Calculated properties

Formula & Space group & System & Functional & Remark & Result & observed \\
\hline
CF$_4$ & #15 & - & HSE06+D3 & - & computed band gap 11.81 eV & - \\
Sc8ZrN6 & R-3 & at 3 GPa & HSE12s & - & density of states within about 0.4 eV of the Fermi level 0.287 states/eV per atom & - \\
NbW$_4$Cr$_5$ & #123 & - & DFT (LDA) & - & volume 13.3 Å³ per atom & - \\
HfCoGa$_2$ & #63 & - & DFT-r2SCAN & - & energy of formation -0.47 eV per atom & - \\
K$_3$NaAu$_2$As$_2$ & #6 & - & PET-OMAD-S (machine-learned potential) & - & bulk modulus 22 GPa & - \\
Ni$_3$AgCu$_2$Sb$_2$ & #160 & - & r2SCAN+rVV10 & - & density of states within about 0.2 eV of the Fermi level 0.506 states/eV per atom & - \\
V$_5$Ru$_3$ & #123 & +2.25% (001) biaxial strain & DFT-PBEsol & - & density of states within about 0.2 eV of the Fermi level 1.126 states/eV per atom; energy relative to the unstrained cell 17.27 meV/atom; mean in-plane stress, positive in tension 9.459 GPa & - \\
Ag$_5$Au$_2$ & #139 & - & DFT-r2SCAN & - & volume 17.3 Å³ per atom & - \\
BaScCuSe$_3$ & #63 & uniaxial [100] strain of +3%, laterally clamped & DFT-HSE06 & - & computed smallest direct gap 1.900 eV & - \\
W$_5$Ta & #123 & -2% (001) biaxial strain & SG4 & - & volume 15.7 Å³ per atom & - \\
SrRuTeO$_6$ & #162 & - & SCAN0 & doubtful: it includes the strain energy of another functional's geometry & energy relative to the P312 order 367.3 meV/atom & - \\
HfSn$_3$S$_7$Te & #156 & - & DFT-HSE06 & doubtful: it includes the strain energy of another functional's geometry & energy of formation -0.66 eV per atom & - \\
L12 Fe3Ga & Pm-3m & -0.75% uniaxial strain along [111] & DFT-PBEsol & - & net moment 1.71 μB per atom & - \\
AgZnGaS3 & Cm & - & mBJ & - & computed band gap 1.94 eV & - \\
CuAl$_2$O$_4$ spinel & - & [111] axis strained uniaxially by +1% & DFT-PBEsol & - & volume 9.5 Å³ per atom & unstrained CuAl2O4 (Fd-3m): volume = 9.40 Å³/atom (diffraction) \\
CeAuGe & #186 & -1.6% (11$\bar{2}$0) biaxial strain & DFT-r2SCAN & - & spin polarisation near the Fermi level 96.59 %; largest spin moment on one atom 0.752 μB & unstrained CeAuGe (P63mc): ordered moment = 1.1 μB (for Ce, neutron powder diffraction) \\
RuCo$_6$Ag$_3$ & #156 & [1$\bar{1}$00] axis strained uniaxially by +1.2% & MACE-MPA-0 (machine-learned potential) & - & energy relative to the unstrained cell 1.253 meV/atom; uniaxial stress, positive in tension 2.453 GPa & - \\
Sc$_4$CoCu$_2$Ga & #166 & -2.4% (10$\bar{1}$0) biaxial strain & DFT-PBEsol & - & volume 16.0 Å³ per atom & - \\
MgSiSe3 & C2/c & - & TASK & - & hole mass (harmonic mean over directions) 1.075 m_e & - \\
ZrNi$_2$Ge$_3$ & #139 & - & PET-OMat-S (machine-learned potential) & - & volume 15.7 Å³ per atom & - \\
Ga$_5$Al$_2$Sb$_7$ & #119 & - & DFT-PBEsol & - & mean electron mass 0.02 electron masses & - \\
Pt$_2$NiCo$_3$ & #12 & - & DFT-r2SCAN & - & bulk modulus 211 GPa & - \\
Pt$_4$MgGa$_5$ & #8 & - & MS-B86bl & - & density of states within about 0.2 eV of the Fermi level 0.254 states/eV per atom & - \\
Mn4Hg2SeTe5 & Cm & - & DFT-HSE06 & - & computed band gap 0.96 eV & - \\
Pb2Bi2S7 & Imma & - & DFT-r2SCAN & - & volume 26.7 Å³ per atom & - \\
TiNb$_4$ & #12 & - & PET-OMat-S (machine-learned potential) & - & lowest optical phonon at the zone centre (negative if imaginary) 93.96 cm⁻¹ & - \\
CI$_3$F & #62 & - & r2SCAN+D3(BJ)+SOC & - & volume 32.1 Å³ per atom & - \\
C$_{10}$H$_8$Cl$_2$CuI$_2$N$_2$ & #2 & [100] axis strained uniaxially by +0.5% & HSEsol & - & largest spin moment on one atom 0.659 μB & - \\
InGa$_7$Se$_5$S$_3$ & #156 & at a pressure of 3 GPa & HSE06+D3 & - & computed smallest direct gap 1.880 eV & - \\
MnCO3 (manganese carbonate) & P2/c & spins parallel & DFT-HSE06 & - & largest spin moment on one atom 4.612 μB & MnCO3 (calcite, R-3c): ordered moment = 5 μB (for Mn) \\
SrIn & #63 & - & MS1 & - & density of states within about 0.2 eV of the Fermi level 0.531 states/eV per atom; mean Fermi velocity 5.222 10⁵ m/s; energy relative to the R-3m structure -112.0 meV/atom & - \\
HfPdCdAl & F-43m & - & DFT-PBEsol & - & elastic constant C44 49.28 GPa; Poisson's ratio (Hill average) 0.423 & - \\